DFT (PBEsol) run on GdNi2P2 [I4/mmm], +1.6% uniaxial strain along [100], other dimensions held finished: net magnetic moment = 1.4 μB per atom
SevenNet-l3i5+D3(BJ) (machine-learned potential) run on Ba2SiSSe3 [P2_1/m] finished: lowest optical phonon at the zone centre (negative if imaginary) = 37.05 cm⁻¹
M08-SO run on orthorhombic CdTiO3 [Pnma], -1.6% uniaxial strain along [001] finished: calculated smallest direct gap = 7.091 eV, median energy of the optical transitions = 11.03 eV [experiment: unstrained CdTiO3 (Pnma): band gap = 2.8 eV (powder, diffuse reflectance)]
WC run on Sr2CuAuIn4 [Amm2] finished: volume = 24 Å³ per atom
SevenNet-l3i5+D3(BJ) (machine-learned potential) run on AlS [P6_3/mmc] finished: volume = 21 Å³ per atom
SevenNet-0 (machine-learned potential) run on LaPt2Ga [P63/mmc] finished: lowest optical phonon at the zone centre (negative if imaginary) = 39.08 cm⁻¹
SevenNet-l3i5+D3(BJ) (machine-learned potential) run on InGaS3 [Cmc2_1], -2.4% biaxial strain in the (010) plane finished: energy relative to the unstrained cell = 9.773 meV/atom, mean in-plane stress, positive in tension = -3.008 GPa
hybrid DFT (HSE06) run on Mn3CdO4 [Pmmm] (remark: not the ground state) finished: net magnetic moment = 1.9 μB per atom